Simulation summary

| compound | space group | system | method | remark | result | measured |
|---|---|---|---|---|---|---|
| Al<sub>2</sub>V<sub>4</sub>O<sub>9</sub> | P-3c1 | - | hybrid DFT (HSE06) | - | formation energy -2.9 eV/atom | - |
| Hg<sub>3</sub>CdS<sub>4</sub> | I-42m | - | AFQMC on cohesion (with the RPA's size correction) | - | cohesive energy by AFQMC 2.23 eV per atom; share of the cohesive energy that comes from correlation 54 % | - |
| V3O5 | P-1 | - | r²SCAN+U | - | formation energy -2.5 eV/atom | V3O5 (P2/c): formation enthalpy = -462 kcal/mol (298 K) |
| VCo | Pm-3m | - | DFT (r2SCAN) | - | Young's modulus 269 GPa | - |
| TiMoN<sub>2</sub> | Pmmn | - | DFT (r2SCAN) | - | calculated band gap 0.0 eV | - |
| CsSrPO4 | P21/m | (001) surface | DFT (r2SCAN) | - | ionization energy 4.4 eV | - |
| SrCa(CO3)2 | Pmc21 | (102) surface | DFT (r2SCAN) | - | surface energy 0.5 J/m2 | - |
| kesterite Ag<sub>2</sub>ZnSnTe<sub>4</sub> | - | - | r²SCAN+rVV10 | - | bulk modulus 47 GPa | - |
| Mn<sub>2</sub>RuGe | F-43m | - | DFT (r2SCAN) | - | largest atomic moment 3.52 μB; magnetisation 0.00 T; size of the spin polarisation at Fermi level 0.00 %; lead of parallel spins over the best other order -113 meV per magnetic atom | - |
| ScZr<sub>2</sub>N | Cmmm | - | DFT-PBEsol | - | formation energy -1.0 eV/atom | - |
| Hf2(CN2)N2 | P-3m1 | - | hybrid DFT (HSE06) | - | calculated band gap 3.5 eV | - |
| Fe8Co2Ga | C2/m | (102) surface | DFT (r2SCAN) | - | surface energy 2.4 J/m2 | - |
| ZnGaAlO4 | Imma | - | G0W0 from r²SCAN | - | calculated excess of the least direct gap over the band gap by G0W0, before the exciton 0.12 eV | - |
| ScTi<sub>3</sub>N<sub>4</sub> | R-3m | double counting: following, bands: r2scan, kelvin: 600 | r²SCAN+DMFT at 600 K, paramagnetic | - | paramagnet's gap by DMFT 0.0 eV; mass enhancement by DMFT 1.17; electronic heat capacity coefficient γ by DMFT, per formula unit 8.4 mJ/(mol K²); lasting local moment by DMFT 0.09 μB; instantaneous local moment by DMFT 1.417 μB | - |
| h-YInO<sub>3</sub> | - | - | derived from DFT (r²SCAN) | - | band gap of the r2SCAN run from which G0W0 starts 2.64 eV | - |
| TiGeSb | P4/nmm | - | r²SCAN+DMFT at 600 K with a fixed double counting | - | magnetic ions' share of the states at the poorer edge of the gap by DMFT, taken as 0 if there is no gap or a wide band sets it 0.00 % | - |
| P2Te3 | C2/m | - | r²SCAN+rVV10 | - | density 5.31 g/cm³; energy above competing phases 142 meV/atom; cohesive energy 2.77 eV/atom | - |
| In2GeSe | I-42d | - | DFT (r2SCAN) | - | calculated band gap 0.2 eV | - |
| skutterudite Ge<sub>3</sub>Ir<sub>2</sub>S<sub>3</sub> | - | - | r²SCAN+rVV10 | - | shear modulus 88 GPa; Young's modulus 219 GPa | - |
| Sb2Si3O9 | P63/m | - | the RPA on formation and cohesion (on r²SCAN's orbitals) | - | cohesive energy by the RPA 5.40 eV per atom; formation energy by the RPA -2.47 eV per atom | - |
| Sc5GeS4 | I4/m | - | DFT (r2SCAN) | - | tensile strain at the peak stress 16 %; ideal tensile strength along c 14.2 GPa | - |
| Sc<sub>2</sub>Fe | P-1 | - | DFT (r2SCAN) | the magnetic order is undecided | net magnetic moment 0.0 μB/atom | - |
| zincblende AlSb | - | - | r²SCAN+rVV10 | - | bulk modulus 57 GPa | bulk modulus = 59.3 GPa (sphalerite, 300 K, from elastic constants, ultrasonic wave propagation) |
| La<sub>2</sub>Co<sub>3</sub>RuGe<sub>4</sub> | P-4m2 | - | DFT (r2SCAN) | - | formation energy -0.6 eV/atom | - |
| Magnéli phase V<sub>5</sub>O<sub>9</sub> | P-1 | - | PBE0 | - | calculated band gap 2.2 eV | band gap = 0.2 eV |
| GdFeAl<sub>4</sub> (001) surface | Pmma | - | DFT (r2SCAN) | - | surface energy 1.2 J/m2 | - |
| Ru<sub>2</sub>Ge<sub>3</sub> | P-4c2 | - | hybrid DFT (HSE06) | - | volume 15 Å³/atom | volume = 14.76 Å³/atom (diffraction) |
| RbSc<sub>5</sub>Te<sub>8</sub> | C2/m | - | diffusion Monte Carlo on cohesion (with LDA's fixed nodes) | - | cohesive energy by diffusion Monte Carlo 4.32 eV per atom | - |
| half-Heusler ThRhSb (100) surface | - | - | DFT (r2SCAN) | may be polar | surface energy 1.2 J/m2 | - |
| Ca3In2As4 | Pnnm | - | r²SCAN+rVV10 | - | volume 25 Å³/atom | - |
| cubic ye'elimite (Ca<sub>4</sub>Al<sub>6</sub>O<sub>12</sub>(SO<sub>4</sub>)) | - | (100) face | DFT (r2SCAN) | - | surface energy 1.6 J/m2 | - |
| Bi3InS6 | R3m | - | rev-vdW-DF2 | - | density 6.14 g/cm³; energy above competing phases 27 meV/atom | - |